First-principles data

ordered Sc$_{0.4}$In$_{0.2}$Al$_{0.4}$N in #160 | DFT-r2SCAN | static dielectric constant: 34.8
PtCd$_2$ in #225 | SOGGA | density of states within about 0.2 eV of the Fermi level: 0.314 states/eV per atom | mean Fermi velocity: 10.35 10⁵ m/s
TiZnIn$_2$ in #123, in the unit cell of ScZnIn$_2$ | DFT-r2SCAN | density of states within about 0.2 eV of the Fermi level: 0.356 states/eV per atom | Drude plasma energy (mean over directions): 4.327 eV | Drude plasma energy (in the basal plane): 4.312 eV | Drude plasma energy (along c): 4.356 eV | resistivity times mean free path, ρλ (mean over directions): 18.25 10⁻¹⁶ Ω m² | resistivity times mean free path, ρλ (in the basal plane): 18.01 10⁻¹⁶ Ω m²
HfRuCoAl in #216 | DFT-r2SCAN | lowest optical phonon at the zone centre (negative if imaginary): 202.2 cm⁻¹
K$_2$LaTlI$_6$ in #146, in the unit cell of K$_2$YTlI$_6$ | DFT-PBEsol | lowest optical phonon at the zone centre (negative if imaginary): 22.50 cm⁻¹ | mean electronic relative permittivity: 3.991 | long-wavelength refractive index (mean over directions): 1.998 | birefringence (extraordinary less ordinary index): 0.000
monoclinic Cu$_2$SiS$_3$, [001] axis strained uniaxially by +3.6% | r2SCAN+D4 | energy relative to the unstrained cell: 7.349 meV/atom | uniaxial stress, positive in tension: 3.832 GPa
monoclinic HfO2 in P21/c, +1% uniaxial strain along [001] | PET-OMAD-S (machine-learned potential) | volume: 11.4 Å³/atom [observed: unstrained HfO2 (P21/c): volume = 11.53 Å³/atom (diffraction)]
Ti$_6$Nb$_3$Ni$_2$Pd in #65 | optB88-vdW (remark: doubtful: it includes the strain energy of another functional's geometry) | formation energy: -0.24 eV/atom
HP3-silicon disulfide, (100)-plane biaxial strain: +1.6%, cell clamped out of plane | SG4 | energy relative to the unstrained cell: 2.184 meV/atom | mean in-plane stress, positive in tension: 1.083 GPa
Na$_3$In$_3$SeS$_5$ in #157, pressure: 1.5 GPa | PET-OMAD-S (machine-learned potential) | lowest optical phonon at the zone centre (negative if imaginary): 82.10 cm⁻¹
ScAuZnAl in #216 | DFT-PBEsol | formation energy: -0.58 eV/atom
BaMgZnGa$_2$ in #119, uniaxially strained by +2% along [110], zero transverse strain | DFT (LDA) | computed band gap: 0.00 eV
In$_3$Ga$_3$PAs$_5$ in #25 | DFT-r2SCAN (remark: without LO-TO splitting) | highest zone-center phonon: 329 cm-1
Mo$_2$PdTe$_3$Se$_3$ in #146 | rVV10 (remark: doubtful; without LO-TO splitting) | highest zone-center phonon: 205 cm-1
Cs2PdO2 in Cmc21 | DFT (LDA) | computed smallest direct gap: 0.666 eV
Sn$_7$Ge$_4$Si in #156, biaxially strained by +2.4% in the (0001) plane | r2SCAN+rVV10 | density of states within about 0.4 eV of the Fermi level: 0.101 states/eV per atom
Li$_4$BaAs$_2$ in #166 | DFT-PBEsol | electron effective mass: 0.39 m_e
YScCu$_2$ in #225 | PET-OMat-S (machine-learned potential) | shear modulus (Hill average): 27.61 GPa | Young's modulus (Hill average): 73.88 GPa | elastic constant C11: 111.3 GPa | elastic constant C12: 58.38 GPa | elastic constant C44: 28.40 GPa | Poisson's ratio (Hill average): 0.338
Ba$_2$ScBiO$_6$ in #148, biaxially strained by -2% in the (0001) plane | DFT-PBEsol (remark: doubtful: the cell's symmetry or starting geometry may have kept it from a lower structure; without LO-TO splitting) | highest zone-center phonon: 738 cm-1
Mg$_3$MoP$_4$ in #31, [100] axis strained uniaxially by +0.5% | B1WC | computed smallest direct gap: 1.658 eV
rutile SnO2 in P42/mnm, at 15 GPa | GLLB-SC | computed band gap: 3.93 eV [observed: SnO2 (rutile, P42/mnm) at ambient pressure: band gap = 3.7 eV (0 K)]
Ti$_2$Zn in #189 | PET-OMat-S (machine-learned potential) | volume: 16.3 Å³/atom
Al$_8$NP$_7$ in #115 | DFT-PBEsol | electron effective mass: 0.26 m_e
KNaZn3O4 in Cm | MACE-MPA-0 (machine-learned potential) | formation energy: -1.53 eV/atom
ZnPbBi$_2$ in #122 | HISS | bulk modulus: 40 GPa
B$_4$PAs$_2$Sb in #160, biaxially strained by -0.5% in the (11$\bar{2}$0) plane | DFT-HSE06 | computed band gap: 1.08 eV
RbK₂Nb₃O₉ in #156 | DFT-PBEsol | electron effective mass: 0.71 m_e
Au5Ag in Cmmm, +1% uniaxial strain along [010] | PET-OMAD-S (machine-learned potential) | lowest optical phonon at the zone centre (negative if imaginary): 65.70 cm⁻¹
ScGaAl2N4 in Cmmm, +1.5% uniaxial strain along [100], other dimensions held | DFT-HSE06 | lowest optical phonon at the zone centre (negative if imaginary): 174.2 cm⁻¹
InGa$_2$P$_3$ in #119, pressure: 8 GPa | GFN1-xTB (tight binding) | lowest optical phonon at the zone centre (negative if imaginary): 51.80 cm⁻¹
CoMn2Ni in P4/mmm | DFT (LDA) (remark: not the ground state) | magnetic moment: 0.00 μB/atom
ordered Ga$_{0.75}$Al$_{0.25}$P$_{0.5}$As$_{0.5}$ in #156 | DFT-r2SCAN | lattice constant a: 3.922 Å | lattice constant c: 12.93 Å | density: 4.318 g/cm³ | mean distance to the nearest neighbour: 2.390 Å | shortest distance from Al to its first shell of neighbours: 2.388 Å | longest distance from Al to its first shell of neighbours: 2.465 Å